DFT results

Crystal	Symmetry	Case	Theory	Remark	Result	experiment
ZnTeO4	Pnma	-	MACE-MPA-0 (machine-learned potential)	-	cell volume per atom 14.3 A^3/atom	-
ZnGaInO4	R3m, No. 160	-	PET-OMat-S (machine-learned potential)	-	cell volume per atom 12.2 A^3/atom	-
alpha-AsS	-	-	r2SCAN+D4	-	calculated band gap E_g 1.79 eV	band gap = 2.5 eV (realgar)
Hf2SSe2Te	Cm, No. 8	-2.4% uniaxial strain along [001]	LDA	-	average DOS within approximately ±0.4 eV of the Fermi level 0.167 states/eV per atom	-
Cs2LiInCl6	R-3m	-	r2SCAN	-	cell volume per atom 28.2 A^3/atom	volume = 28.02 Å³/atom (diffraction)
Be3BaO4	P-62c, No. 190	-	MACE-MPA-0 (machine-learned potential)	-	bulk modulus 126 GPa	-
MnPS3	-	two-dimensional structure, +1.5% biaxial strain in its plane	HSEsol	-	net spin moment 1.00 μB/atom	-
Cu3CdO4	Cm, No. 8	-	PET-OMat-S (machine-learned potential)	without LO-TO splitting	maximum zone-center phonon frequency (no LO-TO splitting) 458 cm⁻¹	-
KNbS3	R3m	-	mBJ	-	calculated band gap E_g 0.81 eV	-
TaNb3O8	Cmmm	+5.4% shear strain between [010] and [100]	r2SCAN	-	average DOS within approximately ±0.4 eV of the Fermi level 0.348 states/eV per atom; energy relative to the unstrained structure 5.007 meV atom⁻¹; stress in shear 2.587 GPa	-
CdBaSb2	I4/mmm, No. 139	-3% biaxial strain in the (001) plane	PBEsol	-	out-of-plane strain normal to (001) 2.944 %	-
SnIn4Ag5	Cm, No. 8	-1% biaxial strain in the (010) plane	r2SCAN	-	longest In bond length in the first coordination shell 3.731 angstrom; out-of-plane strain normal to (010) 1.323 %	-
Fe2CoNiB2	Pma2	-	PET-OMat-S (machine-learned potential)	-	lowest zone-centre optic mode frequency (negative when imaginary) 54.74 cm⁻¹	-
Fe2ZnMgF10	C2, No. 5	-	r2SCAN	not the ground state	cell volume per atom 12.3 A^3/atom	-
AlSc4N5	R-3m, No. 166	+3.6% shear strain between [11-20] and [1-100]	PBE	-	energy relative to the unstrained structure 6.576 meV atom⁻¹; stress in shear 5.354 GPa	-
ZrSi5N8	I-4, No. 82	+1.5% biaxial strain in the (001) plane	GFN1-xTB (tight binding)	-	energy relative to the unstrained structure 3.362 meV atom⁻¹; mean in-plane stress σ_∥ (positive = tensile) 3.239 GPa	-
BiSb3S2Te4	R3m	-	PET-OMat-S+D3(BJ) (machine-learned potential)	-	E_form -0.20 eV atom⁻¹	-
InScYN3	P3m1, No. 156	+3.6% shear strain between [11-20] and [0001]	r2SCAN	without LO-TO splitting	maximum zone-center phonon frequency (no LO-TO splitting) 608 cm⁻¹	-
GaInN2	P4/mmm, No. 123	on the lattice of InScN2	r2SCAN+rVV10	doubtful	average DOS within approximately ±0.2 eV of the Fermi level 0.096 states/eV per atom	-
Sb2Te3	Pnma, No. 62	-	LAK	doubtful: it includes the strain energy of another functional's geometry	E_form 0.04 eV atom⁻¹	Sb2Te3 (rhombohedral, R-3m): formation enthalpy = -56.5 kJ/mol (298 K)
NbW3	P2/m	-	PET-OMAD-S (machine-learned potential)	-	shear modulus (VRH average) 97.63 GPa; Young's modulus (Voigt–Reuss–Hill average) 260.1 GPa; Poisson's ratio ν_H in the Hill approximation 0.332; speed of sound (longitudinal, polycrystalline) 4.833 km/s; transverse sound velocity v_t of the polycrystalline aggregate 2.424 km/s; Debye temperature from elastic constants 320.5 K	-
Li2TaNbO6	R3	-	PBE	-	lattice constant a 5.189 angstrom; length of lattice vector c 13.96 angstrom; density 5.873 g/cm^3; nearest-neighbor distance averaged over all atoms 1.940 angstrom; d_min(Ta–first shell) 1.912 angstrom; longest Ta bond length in the first coordination shell 2.114 angstrom	-
tetragonal TiPbO3	-	+2% biaxial strain in the (001) plane	PBEsol	-	cell volume per atom 12.6 A^3/atom	unstrained TiPbO3 (P4mm): volume = 12.66 Å³/atom (90 K, diffraction)
TaYO4	P-4m2, No. 115	-	PBE	doubtful	E_form -3.03 eV atom⁻¹	TaYO4 (M' monoclinic, P2/c): formation enthalpy = -2067 kJ/mol (powder, 298 K, oxide melt solution calorimetry with literature oxide enthalpies)